DFT results

Task: estimate the PBEsol result for NbSi2Ti3 (Fmm2).
Answer: cell volume per atom 15.3 Å³/atom

Task: estimate the LAK result for MgScIn6 (P4/mmm).
Answer: calculated band gap Eg 0.00 eV

Task: estimate the PBEsol result for GeLi2MnSe4 (I-42m) (spins parallel).
Answer: magnetic moment per atom 0.62 μB/atom

Task: estimate the AM05 result for PtSi4Ti2Zr (Pm) (+1.6% biaxial strain in the (001) plane, other dimensions held).
Answer: density of states within about 0.2 eV of the Fermi energy 0.531 states/eV per atom

Task: estimate the r²SCAN+SOC result for InNZr2 (P63/mmc) (-0.5% uniaxial strain along [0001]).
Answer: cell volume per atom 17.4 Å³/atom

Task: estimate the PBEsol result for HfZr2Mn3 (P-3m1) (spins ferromagnetic).
Answer: spin polarisation of the electronic states near the Fermi level -50.28 % and maximum spin magnetic moment on a single atom 0.917 μ_B

Task: estimate the MACE-MPA-0 (machine-learned potential) result for InN4Sc3 (C2/c) (+3% biaxial strain in the (001) plane).
Answer: E(ε) − E(0) 25.65 meV per atom and average in-plane stress (σxx + σyy)/2 (tensile > 0) 11.13 GPa

Task: estimate the mBJ result for GePdS (Pca21) (-0.75% biaxial strain in the (010) plane).
Answer: optical absorption threshold at 10 per micron 1.131 eV, reflectivity R(λ = 589 nm) 51.89 %, refractive index at 589 nm 5.064, extinction coefficient k at 589 nm 2.310, refractive index at 193 nm 1.481 and extinction coefficient k at 193 nm 1.788

Task: estimate the optPBE-vdW result for Pb3SeTe2 (P-3m1).
Answer: calculated Eg^dir 0.790 eV

Q: What does DSH give for wurtzite-derived N3PZn2 (+2% biaxial strain in the (001) plane)?
A: The calculated Eg^dir is 5.244 eV.

Q: What does PET-MAD-S 1.6 (machine-learned potential) give for Al8As4PSb3 (R3m)?
A: The E_form is -0.45 eV atom⁻¹.

Task: estimate the PET-MAD-S 1.6 (machine-learned potential) result for ZrTiSi2 (Pmm2).
Answer: E_form -0.54 eV atom⁻¹

Task: estimate the r²SCAN+SOC result for AgAuBa4N2Rh2 (P4/mmm) (P4/mmm order with 0% unlike pairs).
Answer: density of states within about 0.4 eV of the Fermi energy 0.402 states/eV per atom

Task: estimate the PBEsol result for Br4CdNa2 (Cmmm) (remark: without LO-TO splitting).
Answer: top zone-centre optical mode 185 cm⁻¹

Q: What does TPSS give for Al2Cu2Pd2TiZr (P-4m2) (+2.25% uniaxial strain along [001], other dimensions held)?
A: The density of states within about 0.2 eV of the Fermi energy is 0.470 states/eV per atom.

Q: What does r²SCAN+SOC give for Ba3SrFe2S9 (P3m1) (remark: not the ground state)?
A: The calculated band gap Eg is 0.00 eV.

Q: What does TPSSh give for BaNb2O6 (Pmma) (+1.6% biaxial strain in the (010) plane)?
A: The calculated Eg^dir is 3.392 eV.
In experiments on unstrained BaNb2O6 (C2221), the band gap is 3.77 eV (powder, diffuse reflectance).

Task: estimate the PET-OMat-S (machine-learned potential) result for Co3In2 (P-3m1).
Answer: stiffness matrix element C44 51.14 GPa, Poisson's ratio (Hill) 0.392, polycrystalline longitudinal elastic wave velocity vl 4.002 km s⁻¹, transverse acoustic velocity vT in polycrystalline form 1.688 km s⁻¹ and Debye temperature (elastic) 224.9 K

Q: What does HSE06 give for P6PtSr (C2/m)?
A: The calculated band gap Eg is 0.87 eV.

Task: estimate the PBEsol result for CdHgS2 (Pna21) (+0.75% biaxial strain in the (001) plane).
Answer: cell volume per atom 25.2 Å³/atom

Q: What does PET-MAD-S 1.6 (machine-learned potential) give for AgC2N3 (Pnma) (at 6 GPa)?
A: The cell volume per atom is 11.9 Å³/atom.
Experiment gives AgC2N3 (Pnma) at ambient pressure a volume of 14.53 Å³/atom (diffraction).

Task: estimate the PBEsol result for CuFe2InS4 (I-42m).
Answer: unit-cell parameter a 5.324 angstrom, c-axis length 10.58 angstrom, density 4.632 g/cm^3, average distance from each atom to its closest neighbor 2.270 angstrom, min. Cu–1NN distance 2.264 angstrom and distance from Cu to its farthest first-shell neighbor 2.264 angstrom

Q: What does PET-OMat-S (machine-learned potential) give for CoFe (P-3m1)?
A: The E_form is -0.04 eV atom⁻¹.

Q: What does r²SCAN give for Sr2RuAlSe6 (Fm-3m)?
A: The density of states within about 0.2 eV of the Fermi energy is 0.533 states/eV per atom, the spin polarisation of the electronic states near the Fermi level is -30.21 % and the maximum spin magnetic moment on a single atom is 1.412 μ_B.